DFT results

Calculations on BaPaF7 in P21/m with DFT (r2SCAN) yield a V/N of 15.7 Å³/atom. With r2SCAN+rVV10, we obtain for orthorhombic CoNSr in #63 a V/N of 17.7 Å³/atom. Calculations on trigonal F<sub>2</sub>Mg<sub>3</sub>Nb<sub>6</sub>O<sub>9</sub> in #164 with DFT (r2SCAN) yield a V/N of 12.1 Å³/atom. Calculations on cubic BCaPt<sub>3</sub> in #221 with r2SCAN+rVV10 yield a V/N of 15.5 Å³/atom. Calculations on tetragonal AcPdSi<sub>3</sub> in #107 with DFT (r2SCAN) yield a V/N of 19.3 Å³/atom. With DFT (r2SCAN), we obtain for cubic Nb<sub>3</sub>Si in #221 a V/N of 16.7 Å³/atom. In experiments on it, the volume is 18.79 Å³/atom (diffraction). With DFT (r2SCAN), we obtain for trigonal NiPtSn<sub>2</sub> in #164 a V/N of 18.6 Å³/atom. With DFT (r2SCAN), we obtain for orthorhombic KNb<sub>2</sub>S<sub>4</sub> in #25 a V/N of 22.8 Å³/atom.